Compound, Symmetry, Case, measured, Theory, Remark, Result
tetragonal RuNbSi, "I4mm, no. 107", -, -, optB88-vdW, -, formation energy -0.44 eV per atom
rhombohedral Ti3ZrS8, "R-3m, no. 166", at a pressure of 1.5 GPa, -, LDA, doubtful, lowest optical phonon at the zone centre (negative if imaginary) 63.68 cm⁻¹
cubic Ni4LuGe, "F-43m, no. 216", with the lattice vectors of LuNi4Sn, -, PBEsol, -, "density of states within about 0.2 eV of the Fermi level 0.893 states/eV per atom; Drude plasma energy (mean over directions) 3.048 eV; resistivity times mean free path, ρλ (mean over directions) 14.76 10⁻¹⁶ Ω m²"
orthorhombic Sn2AgTe3, "Immm, no. 71", +3% [010] uniaxial strain, -, HSE06, without LO-TO splitting, highest zone-center phonon frequency 120 cm⁻¹
wurtzite gallium nitride, -, +3% biaxial strain parallel to (11-20), "unstrained GaN (wurtzite, P63mc): band gap 3.51 eV (2 K)", HSE06, -, theoretical band gap 2.64 eV
tetragonal TiHf3C4, "I4/mmm, no. 139", -, -, r2SCAN, -, volume 12.0 Å³ per atom
monoclinic Al4GaInPd4, "C2/m, no. 12", -2% [001] uniaxial strain, -, PBEsol, without LO-TO splitting, highest zone-center phonon frequency 336 cm⁻¹
trigonal Al3Rh2, "P-3m1, no. 164", with the lattice vectors of Pt2Al3, -, r²SCAN+rVV10, -, density of states within about 0.2 eV of the Fermi level 0.565 states/eV per atom
zinc-blende magnesium selenide, -, +1.5% biaxial strain parallel to (111), "unstrained MgSe (zincblende, F-43m): band gap 4.0 eV", HSE06, -, theoretical band gap 3.44 eV
orthorhombic MgSbS, "Pmn21, no. 31", -, -, MACE-MPA-0 (machine-learned potential), -, lowest optical phonon at the zone centre (negative if imaginary) 34.49 cm⁻¹
orthorhombic PbSn4S2Se3, "Imm2, no. 44", at a pressure of 2 GPa, -, r2SCAN, -, longest distance from Pb to its first shell of neighbours 3.023 Å; change in volume -5.131 %
hexagonal AuSrP, "P-6m2, no. 187", -, -, BEEF-vdW, -, density of states within about 0.2 eV of the Fermi level 0.097 states/eV per atom
rhombohedral tribarium tungstate, "R-3, no. 148", -, -, PBEsol, doubtful, hole mass (harmonic mean over directions) 3.930 m_e
monoclinic potassium hexabromohafnate, "C2/m, no. 12", with the lattice vectors of Tl2HfBr6, -, r2SCAN, -, mean distance to the nearest neighbour 2.770 Å; mean distance from the K site to its 5 nearest neighbours 3.417 Å
hexagonal AuFeSr2P2, "P-6m2, no. 187", -, -, r2SCAN, not the ground state; doubtful, lowest optical phonon at the zone centre (negative if imaginary) 73.10 cm⁻¹
tetragonal Co2BaC2, "I4/mmm, no. 139", -, -, HSE06, -, lowest optical phonon at the zone centre (negative if imaginary) 86.04 cm⁻¹